DFT results

As measured, MgSnB2O6 (R-3) has a volume of 9.55 Å³/atom (diffraction).
Q: What does r²SCAN give for MgSnB2O6 [#148]?
A: The volume is 9.6 Å³ per atom.

Q: What does r²SCAN give for Al4Mn3 [#71]?
A: The volume is 14.4 Å³ per atom.

In experiments on TaN (P6/mmm), the volume is 11.28 Å³/atom (diffraction).
Task: estimate the r²SCAN result for TaN [#12].
Answer: volume 11.9 Å³ per atom

Task: estimate the r²SCAN result for Nb3Ba5O13 [#147].
Answer: volume 18.8 Å³ per atom

Task: estimate the HSE06+D3 result for Au4Sb4P8IF47 [#1].
Answer: volume 16.8 Å³ per atom

Q: What does r²SCAN give for KNa11Rh6F36 [P321]?
A: The volume is 14.2 Å³ per atom.

Task: estimate the r²SCAN result for orthorhombic Ti4Bi4CaO15.
Answer: volume 12.6 Å³ per atom

Task: estimate the HSE06+D3 result for Mo2Al3Bi3Se13 [#149].
Answer: volume 24.3 Å³ per atom

Q: What does r²SCAN give for Ir4Ge3B [#6]?
A: The volume is 14.3 Å³ per atom.

As measured, SiO2 (P3221) has a volume of 12.55 Å³/atom (diffraction).
Task: estimate the r²SCAN result for SiO2 [I4/mmm].
Answer: volume 20.2 Å³ per atom

Q: What does r²SCAN give for Ru11Ce4Ba2 [#164]?
A: The volume is 20.4 Å³ per atom.

Q: What does r²SCAN give for Pb3Pd5 [#59]?
A: The volume is 19.0 Å³ per atom.

Q: What does r²SCAN give for Hf9Ca2P12 [#12]?
A: The volume is 20.0 Å³ per atom.

In experiments on CdCN2 (R-3m), the volume is 13.10 Å³/atom (diffraction).
Task: estimate the r²SCAN result for CdCN2 [#166].
Answer: volume 13.2 Å³ per atom

Q: What does r²SCAN give for Bi2Sn2Al2Nb3Ti9K [#12]?
A: The volume is 20.4 Å³ per atom.

Task: estimate the r²SCAN+U result for MoTeO6 [#14].
Answer: volume 12.1 Å³ per atom

Q: What does r²SCAN give for Al7Ga5Mo16B16 [#35]?
A: The volume is 11.3 Å³ per atom.

Task: estimate the vdW-DF3-opt2 result for Li2N2H7As [#5].
Answer: volume 10.7 Å³ per atom

Q: What does r²SCAN give for MnN [#167]?
A: The volume is 13.1 Å³ per atom.

Task: estimate the r²SCAN result for NdNa2HSiO4 [#140].
Answer: volume 11.7 Å³ per atom

Task: estimate the r²SCAN result for WBiBaKO6 [#146].
Answer: volume 15.3 Å³ per atom

Q: What does HSE06+D3 give for GaSiAsSe [P-6m2]?
A: The volume is 22.6 Å³ per atom.

Task: estimate the r²SCAN+rVV10 result for NaLiSi10O21 [P-1].
Answer: volume 13.1 Å³ per atom

Q: What does r²SCAN+U+rVV10 give for Ga3CuO5 [#12]?
A: The volume is 10.8 Å³ per atom.

Task: estimate the r²SCAN result for AlAu4Cr [#47].
Answer: volume 16.6 Å³ per atom

Task: estimate the r²SCAN result for BiPbKTeO6 [#146].
Answer: volume 16.2 Å³ per atom

Q: What does r²SCAN+rVV10 give for CoLiC4O4 [#215]?
A: The volume is 16.9 Å³ per atom.

Task: estimate the r²SCAN result for Bi2P3N7 [#113].
Answer: volume 12.2 Å³ per atom

Q: What does r²SCAN+rVV10 give for PbHf2SnSe2S4 [P21/c]?
A: The volume is 24.4 Å³ per atom.

Q: What does r²SCAN+rVV10 give for BiCaO2Cl [#11]?
A: The volume is 19.4 Å³ per atom.

Q: What does r²SCAN give for Nd2SiO5 [#15]?
A: The volume is 14.6 Å³ per atom.

Task: estimate the HSE result for Ti3O3N2 [#36].
Answer: volume 11.2 Å³ per atom